Calculated properties

| compound | space group | system | functional | result | experiment |
|---|---|---|---|---|---|
| Y6NiGe2 | P-62m | +1% biaxial strain in the (10-10) plane | PET-OMAD-S (machine-learned potential) | average volume per atom 24.3 Å3/atom | - |
| Hg₅ZnS₂Te₄ | P3m1, trigonal | uniaxial strain ε = +2% along [11̄00] | DFT (r2SCAN) | average volume per atom 31.3 Å3/atom | - |
| WTiTe₄ | Cm, monoclinic | - | r2SCAN+SOC | D(E) averaged from about 0.2 eV below to about 0.2 eV above EF 0.614 states/eV per atom | - |
| C₁₄H₆Br₂O₂ | P1̄, triclinic | P = 8 GPa | r2SCAN+D3(BJ) | average volume per atom 9.0 Å3/atom | C14H6Br2O2 (P-1) at ambient pressure: volume 11.91 Å³/atom (100 K, diffraction) |
| BaScGa₂O₆ | R3̄, rhombohedral | - | MACE-MPA-0 (machine-learned potential) | lowest zone-center optical phonon frequency (negative if imaginary) 63.95 cm⁻¹ | - |
| CuFeBi | P4/nmm, tetragonal | - | DFT (PBEsol) | average volume per atom 16.8 Å3/atom | - |
| Cu₂HgSiSeTe₃ | Cm, monoclinic | ordering with Cm symmetry, 50% of pairs unlike | WC | D(E) averaged from about 0.4 eV below to about 0.4 eV above EF 0.304 states/eV per atom | - |
| WMoO₆ | - | 2D sheet, in-plane εxx = εyy = -0.8% | hybrid DFT (HSE06) | calculated minimum direct band gap 3.683 eV; harmonic average of the effective mass of holes over crystal directions 1.106 m_0; strain energy 1.881 meV atom⁻¹; mean normal membrane stress (tension positive) -1.803 N/m | - |
| Pt3Fe3Cu2 | Cmmm | - | DFT (r2SCAN) | average volume per atom 13.4 Å3/atom | - |
| MgIn2CdCl6 | R3 | - | DFT-LDA | electron band mass 0.59 m_0 | - |
| CuInSnO₄ | Imma, orthorhombic | - | DFT (r2SCAN) | calculated band gap 0.00 eV | - |
| Nb₂Cr₃Mo₄ | P3̄m1, trigonal | - | MACE-MPA-0 (machine-learned potential) | B0 280 GPa | - |